Calculated properties

Be4TiN4 (space group P2/c) by r²SCAN -> formation energy from the elements -1.19 eV atom⁻¹
defect chalcopyrite mercury gallium sulfide by r²SCAN+rVV10 -> formation energy from the elements -0.68 eV atom⁻¹
CeBiHf<sub>6</sub>Si<sub>8</sub>O<sub>32</sub> (space group Cm) by r²SCAN -> formation energy from the elements -3.23 eV atom⁻¹
Ba<sub>2</sub>Ge<sub>3</sub>Si (space group P-3m1) by r²SCAN+rVV10 -> formation energy from the elements -0.58 eV atom⁻¹
tetragonal AsI$_2$Li$_4$Rb (space group P4/mmm) by r²SCAN+rVV10 -> formation energy from the elements -1.16 eV atom⁻¹
trinickel disulphide (space group R32) by r²SCAN -> formation energy from the elements -0.43 eV atom⁻¹ [experimental value: formation enthalpy -216.3 kJ/mol (heazlewoodite, 298.15 K)]
GaHf<sub>2</sub>AsS<sub>2</sub> (space group P-4m2) by r²SCAN -> formation energy from the elements -1.27 eV atom⁻¹
Pd3Pb (space group Pm-3m) by GGA-PBEsol -> formation energy from the elements -0.30 eV atom⁻¹ [experimental value: formation enthalpy -118 kJ/mol (give or take 0.032, by direct synthesis calorimetry)]
LiTiSiO4 (space group Cmcm) by HSE -> formation energy from the elements -2.87 eV atom⁻¹
orthorhombic CsMgH<sub>3</sub> by r²SCAN+rVV10 -> formation energy from the elements -0.36 eV atom⁻¹
1T-titanium(IV) selenide by r²SCAN+D4 -> formation energy from the elements -1.31 eV atom⁻¹
CoGa<sub>4</sub> (space group R-3m) by r²SCAN -> formation energy from the elements -0.07 eV atom⁻¹
Rh<sub>5</sub>AgSn<sub>2</sub> (space group C2/m) by r²SCAN -> formation energy from the elements -0.22 eV atom⁻¹
Na<sub>2</sub>In<sub>2</sub>SiSe<sub>6</sub> (space group Cc) by r²SCAN+rVV10 -> formation energy from the elements -0.89 eV atom⁻¹
dibarium titanate (space group Pnma) by r²SCANh -> formation energy from the elements -3.29 eV atom⁻¹ [experimental value: Ba2TiO4 (P21/c): formation enthalpy -2243 kJ/mol]
Cs<sub>3</sub>Bi<sub>7</sub>O<sub>9</sub>Te<sub>3</sub> (space group P-3) by r²SCAN -> formation energy from the elements -1.17 eV atom⁻¹